DFT results

Crystal	Space group	System	Theory	Remark	top zone-centre optical mode [cm⁻¹]	measured
fluorite-type PtSn2	-	-	DFT (PBEsol)	without LO-TO splitting	144	-
ordered Mg0.5Cd0.5S	R3m, #160	under biaxial strain of -1% in the (0001) plane	PET-OMat-S (machine-learned potential)	without LO-TO splitting	325	-
CdZnSSe	P3m1, #156	under biaxial strain of -1% in the (0001) plane	DFT (PBE)	without LO-TO splitting	284	-
wurtzite AlN	P63mc	-	DFT (PBE)	without LO-TO splitting	706	AlN (F-43m): highest zone-centre phonon 646 cm⁻¹ (film, infrared spectroscopic ellipsometry)
Pb2In2Se5	P-3m1, #164	in the Pb2Bi2Se5 lattice	rev-vdW-DF2	without LO-TO splitting	170	-
B2 RhAl	Pm-3m	-	DFT (PBEsol)	without LO-TO splitting	290	-
WPt	P4/mmm, #123	uniaxial strain ε = -3% along [110]	DFT (PBE)	without LO-TO splitting	162	-
B2NP	R3m, #160	under biaxial strain of +1% in the (0001) plane	DFT (PBE)	without LO-TO splitting	968	-
Bi2Se2Te	-	sheet, -2% biaxial strain in its plane	MACE-MPA-0+D3(BJ) (machine-learned potential)	without LO-TO splitting	203	-
ordered HgSe0.25Te0.75	R3m, #160	-	DFT (PBE)	without LO-TO splitting	148	-
tetragonal germania	-	uniaxial strain ε = +1.6% along [100]	DFT (PBEsol)	without LO-TO splitting	809	unstrained GeO2 (rutile, P42/mnm): highest zone-centre phonon 870 cm⁻¹ (single crystal, nonpolarized backscattering Raman)
Pt2ZnCoO4	P2/m, #10	-	MACE-MPA-0 (machine-learned potential)	without LO-TO splitting	509	-